How well do first-principles methods describe LaAuGe (P63mc)?

Lattice constant a
- calculated, DFT (PBEsol): 4.477 Å
- calculated, DFT (PBE): 4.539 Å
- calculated, r2SCAN meta-GGA: 4.487 Å
- expt.: 4.462 Å (diffraction)

Volume
- calculated, r2SCAN meta-GGA: 23.92 Å³/atom
- calculated, DFT (PBE): 24.09 Å³/atom
- calculated, SevenNet-0 (machine-learned potential): 24.36 Å³/atom
- calculated, PET-OMAD-S (machine-learned potential): 23.05 Å³/atom
- calculated, DFT (PBEsol): 22.97 Å³/atom
- calculated, vdW-DF-C09: 23.15 Å³/atom
- calculated, r2SCAN+rVV10: 23.54 Å³/atom
- calculated, DFT-LDA: 22.49 Å³/atom
- calculated, MACE-MPA-0 (machine-learned potential): 24.43 Å³/atom
- calculated, PET-OMat-S (machine-learned potential): 24.04 Å³/atom
- calculated, r2SCAN+D3(BJ)-ATM: 23.61 Å³/atom
- calculated, SevenNet-l3i5 (machine-learned potential): 24.2 Å³/atom
- calculated, r2SCAN+SOC: 23.82 Å³/atom
- expt.: 23.45 Å³/atom (diffraction)

Lattice constant c
- calculated, DFT (PBEsol): 7.935 Å
- calculated, r2SCAN meta-GGA: 8.216 Å
- calculated, DFT (PBE): 8.105 Å
- expt.: 8.161 Å (diffraction)
- expt.: 8.16 Å